SrLaO4 (space group Cm), +0.75% biaxial strain in the (100) plane by r2SCAN (remark: without LO-TO splitting) => highest Γ-point phonon frequency 1025 cm-1
CmNi2 (space group Fd-3m) by TM => magnetic moment 0.00 μB/atom
intermetallic TiV2Ir (space group F-43m) by SevenNet-0 (machine-learned potential) (remark: without LO-TO splitting) => highest Γ-point phonon frequency 184 cm-1
La2AsTe (space group R-3m) by HSE06 => Debye temperature derived from elastic moduli 249.7 K
zirconium molybdenum sulfide ZrMoS4 (space group Pm), biaxial ε∥ = +3%, (001) plane by GFN1-xTB (tight binding) (remark: doubtful: it relaxed to a cell whose proportions differ from the given one's by over 8%; without LO-TO splitting) => highest Γ-point phonon frequency 330 cm-1
cobalt nickel aluminum germanide Co2Ni4AlGe5 (space group I4/mmm) by HSE06 => ΔHf -0.13 eV/atom
C15 LuIr2 by PBEsol => N(E) within ~0.2 eV of EF 0.659 states/eV per atom, direction-averaged ωp 2.601 eV, product of resistivity and electron mean free path, averaged over directions 22.48 10⁻¹⁶ Ω m²
intermetallic CaMg3Sc2Ag6 (space group I4mm) by r2SCAN => ΔHf -0.23 eV/atom
elemental rhodium (space group P63/mmc) by HSE06 => Fermi velocity averaged over the Fermi surface 4.865 10⁵ m/s
Ag2CdSnSeS3 (space group Pm) by PBEsol => ΔHf -0.28 eV/atom
Sc4P3Se (space group Pm-3m) by optB88-vdW => ΔHf -1.71 eV/atom
YTeBr (space group Pmmn), +2% biaxial strain in the (001) plane, other dimensions held by GW (G0W0@HSE06) => computed band gap Eg 2.81 eV
nickel cyanamide (space group P-6m2), 4 GPa by BEEF-vdW => magnetic moment 0.00 μB/atom
CaLa2Mg (space group P4/mmm) by LDA (remark: doubtful: it includes the strain energy of another functional's geometry) => ΔHf -0.01 eV/atom
RhCuAl4 (space group P3m1) by HSE03 => N(E) within ~0.2 eV of EF 0.334 states/eV per atom
intermetallic Ca4Pd (space group Pm-3m) by HISS => computed band gap Eg 0.00 eV
barium silver titanium fluoride BaAg2TiF8 (space group P2/m), biaxial ε∥ = +1.5%, (100) plane by PBEsol => energy difference ΔE with respect to the unstrained lattice 1.347 meV/atom, mean in-plane stress σ∥ (positive = tensile) 0.981 GPa
niobium nitride Nb3N (space group P-6m2), in the Re3N lattice by optB88-vdW => N(E) within ~0.2 eV of EF 0.814 states/eV per atom, Fermi velocity averaged over the Fermi surface 3.820 10⁵ m/s
intermetallic Hf3Sn (space group Pm-3m), in the Ti3Sn lattice by HSE06 => computed band gap Eg 0.00 eV
scandium indium gallium nitride Sc3InGaN5 (space group Imm2) by PBEsol (remark: doubtful) => ⟨ε∞⟩ 9.525, static refractive index n(0) averaged over directions 3.086
Fr3At2IBr3Cl3 (space group Cm) by HSE06 (remark: doubtful: it includes the strain energy of another functional's geometry) => mixing enthalpy with respect to R3m FrIBrCl and R3m FrAtBrCl -0.117 meV/atom
YInGaAlP4 (space group Pm) by PBEsol => computed band gap Eg 0.93 eV
MgGeSe2 (space group P-3m1) by PBEsol (remark: without LO-TO splitting) => highest Γ-point phonon frequency 270 cm-1
α-ferric fluoride by PBEsol (remark: not the ground state) => average volume per atom 12.9 Å3/atom; vs experimental value: volume 12.98 Å³/atom (diffraction)